As measured, LaCrGe3 (P63/mmc) has a volume of 19.20 Å³/atom (295 K, diffraction). Calculations on LaCrGe3 (P63/mmc, No. 194) with r2SCAN yield a V/N of 19.8 A^3/atom.

Calculations on CaPd3Ga2 (P6/mmm) with r2SCAN yield a V/N of 17.8 A^3/atom.

With r2SCAN, we obtain for HfCo2RuB (P4/mmm, No. 123) a V/N of 12.2 A^3/atom.

Calculations on FrOH·H2O (Amm2, No. 38) with r2SCAN yield a V/N of 13.4 A^3/atom.

With r2SCAN+rVV10, we obtain for AuPuBr6 (C2/m, No. 12) a V/N of 31.4 A^3/atom.

With r2SCAN+rVV10, we obtain for Fr2RbScCl6 (Fm-3m, No. 225) a V/N of 33.8 A^3/atom.

Calculations on TiNiPdIn (F-43m) with r2SCAN yield a V/N of 15.3 A^3/atom.

With r2SCAN, we obtain for RhZnSn (P4/nmm, No. 129) a V/N of 16.8 A^3/atom.

With r2SCAN+U, we obtain for LiMnCrF6 (P-31c, No. 163) a V/N of 11.6 A^3/atom.

With r2SCAN+U, we obtain for TlMnPuCl6 (P-31c, No. 163) a V/N of 31.6 A^3/atom.

With r2SCAN, we obtain for BaAg4Cu3F12 (Im-3, No. 204) a V/N of 14.9 A^3/atom.

Calculations on RbKTiCl6 (P312, No. 149) with r2SCAN+rVV10 yield a V/N of 32.0 A^3/atom.

Calculations on In2BiP (I-42d, No. 122) with r2SCAN+rVV10 yield a V/N of 31.0 A^3/atom.

With r2SCAN, we obtain for Ba3Sr2Al5Sn (P-6m2, No. 187) a V/N of 31.4 A^3/atom.

Calculations on SrAg5Zn2 (Immm) with r2SCAN yield a V/N of 20.1 A^3/atom.

Calculations on LaPd2Si (Pnma, No. 62) with r2SCAN yield a V/N of 19.2 A^3/atom.

Calculations on Na4ZnCr3O8 (R-3m) with r2SCAN+U yield a V/N of 10.2 A^3/atom.

With r2SCAN, we obtain for Pd9PtCu2 (P4/mmm, No. 123) a V/N of 14.4 A^3/atom.

With r2SCAN, we obtain for Au7Zn2 (P-3m1, No. 164) a V/N of 16.8 A^3/atom.

Calculations on CrPd15In4 (P4/mmm, No. 123) with r2SCAN yield a V/N of 15.7 A^3/atom.

With r2SCAN+rVV10, we obtain for C11H18F3NO3 (P21/m, No. 11) a V/N of 8.7 A^3/atom.

With r2SCAN, we obtain for KHSeO3 (P-1, No. 2) a V/N of 14.2 A^3/atom.

With r2SCAN, we obtain for TiCo4Ga3 (I4/mmm, No. 139) a V/N of 12.0 A^3/atom.

With r2SCAN, we obtain for MgInGaS4 (I-4) a V/N of 23.6 A^3/atom.

Calculations on Cs5Br4F (I4, No. 79) with r2SCAN+rVV10 yield a V/N of 42.6 A^3/atom.

With r2SCAN, we obtain for CaRhAs (I4/mmm, No. 139) a V/N of 19.6 A^3/atom.

With r2SCAN+U, we obtain for Ba2ScNpO6 (Fm-3m, No. 225) a V/N of 15.3 A^3/atom.

Calculations on CrRuAs (P-62m, No. 189) with r2SCAN yield a V/N of 14.7 A^3/atom.

Calculations on La8Ga2Bi (C2/m, No. 12) with r2SCAN yield a V/N of 31.6 A^3/atom.

With r2SCAN, we obtain for Ca2ScRh4Sb3 (P-4m2, No. 115) a V/N of 20.8 A^3/atom.

With r2SCAN+rVV10, we obtain for CsMgInCl6 (P312, No. 149) a V/N of 31.6 A^3/atom.

With r2SCAN, we obtain for KCe(CO3)(PO4) (P21) a V/N of 14.4 A^3/atom.